First-principles data

Q: What does PET-OMat-S (machine-learned potential) give for hexagonal Ba3SeTe2 (P-6m2) (P-6m2 order with 19% unlike pairs)?
A: The relative energy taking the P-6m2 atomic ordering with 38% unlike-species pairs as zero is -12.62 meV atom⁻¹.

Task: estimate the optB86b-vdW result for orthorhombic AlB5P6 (Amm2) (remark: doubtful: it includes the strain energy of another functional's geometry).
Answer: enthalpy of formation 0.11 eV atom⁻¹

Task: estimate the LDA result for Heusler Co2FeIn (at 9 GPa).
Answer: atomic volume 11.9 Å³/atom
In the lab, Co2FeIn (Fm-3m) at ambient pressure shows a volume of 11.67 Å³/atom (diffraction).

Q: What does PET-OMat-S (machine-learned potential) give for hexagonal AlC2GeTi4 (P-6m2) (remark: without LO-TO splitting)?
A: The highest optical phonon frequency at Γ is 639 cm-1.

Q: What does PBE give for 4H-SZn (P6_3mc) (+1.5% biaxial strain in the (0001) plane)?
A: The reciprocal of the direction-averaged inverse hole effective mass is 0.401 m0, the E_strained − E_unstrained is 3.640 meV atom⁻¹ and the ⟨σ∥⟩ (tension positive) is 2.071 GPa.
Experimentally, unstrained SZn (phase not stated) has a hole mass of 0.59 m_e.

Q: What does r2SCAN+rVV10 give for cubic SbTm (Fm-3m)?
A: The atomic volume is 29.5 Å³/atom.
As measured, it has a volume of 28.14 Å³/atom (diffraction).

Task: estimate the PET-OMat-S (machine-learned potential) result for monoclinic AlGaIn2N4 (Cm) (+2.4% biaxial strain in the (001) plane, other dimensions held).
Answer: E_strained − E_unstrained 15.43 meV atom⁻¹ and ⟨σ∥⟩ (tension positive) 7.267 GPa

Q: What does PBEsol give for monoclinic CaO8Ta2Zr (C2) (-0.5% biaxial strain in the (100) plane)?
A: The largest Zr–ligand distance in the first coordination shell is 2.363 angstrom and the relative change in the (100) interplanar spacing is 0.336 %.

Task: estimate the WC result for B2 CoSi.
Answer: mean density of states in a window of roughly ±0.2 eV centred on EF 0.880 states/eV per atom, spin polarization around the Fermi energy -54.93 % and maximum site-projected spin moment 0.499 Bohr magnetons

Q: What does PBEsol give for trigonal Cd2STe (P3m1) (remark: doubtful)?
A: The G_VRH is 13.04 GPa, the E_VRH is 35.91 GPa, the elastic constant C11 is 65.88 GPa, the elastic constant C12 is 42.24 GPa, the elastic constant C13 is 35.16 GPa and the elastic constant C33 is 79.10 GPa.

Q: What does Stillinger-Weber (force field) give for trigonal Cd6S3SeTe2 (P3m1) (+4.5% biaxial strain in the (0001) plane, other dimensions held)?
A: The E_strained − E_unstrained is 40.64 meV atom⁻¹ and the ⟨σ∥⟩ (tension positive) is 4.838 GPa.

Q: What does PBE give for Ti8C5 (R-3m) (-0.75% uniaxial strain along [0001])?
A: The atomic volume is 12.4 Å³/atom.

Q: What does LDA give for rhombohedral FH6NaO6S (R3)?
A: The calculated direct band gap is 4.486 eV.

Task: estimate the r2SCAN+D3(BJ)-ATM result for MgIn2HfO6 (P-3m1) (+1.5% uniaxial strain along [11-20]).
Answer: calculated direct band gap 1.938 eV

Task: estimate the r2SCAN result for rhombohedral CNbSY (R3m).
Answer: atomic volume 15.9 Å³/atom

Task: estimate the WC result for ZnSiO3 (C2/m).
Answer: atomic volume 9.5 Å³/atom
When ZnSiO3 (C2/c) is measured, the volume is 11.05 Å³/atom (diffraction).

Task: estimate the r2SCAN result for trigonal CHfMo (P3m1).
Answer: mean density of states in a window of roughly ±0.2 eV centred on EF 0.495 states/eV per atom and average Fermi velocity 2.203 10⁵ m/s

Task: estimate the PET-OMAD-S (machine-learned potential) result for GeSiS2Se2 (P1) (P1 order with 58% unlike pairs).
Answer: bulk modulus B0 22 GPa

Task: estimate the PBEsol result for ilmenite-type MnO3Sn (remark: not the ground state).
Answer: net magnetic moment μ 1.00 μB per atom

Task: estimate the WC result for rhombohedral Al2AsP (R3m).
Answer: atomic volume 22.0 Å³/atom

Q: What does MS2 give for tetragonal As2BaFe2 (+3% biaxial strain in the (001) plane)?
A: The mean density of states in a window of roughly ±0.2 eV centred on EF is 0.529 states/eV per atom, the E_strained − E_unstrained is 10.78 meV atom⁻¹ and the ⟨σ∥⟩ (tension positive) is 3.239 GPa.

Q: What does PBEsol give for CoB (Pnma) (+1% uniaxial strain along [100])?
A: The calculated energy gap is 0.00 eV.
When unstrained CoB (Pnma) is measured, the band gap is 0 eV (a metal, no gap).

Task: estimate the LDA result for a sheet of Hf3Se5Te (+1.6% uniaxial strain along a shortest lattice vector, other dimensions held).
Answer: ionization potential 5.57 eV

Q: What does PBE give for tetragonal C2PbSi (P-4m2)?
A: The atomic volume is 14.1 Å³/atom.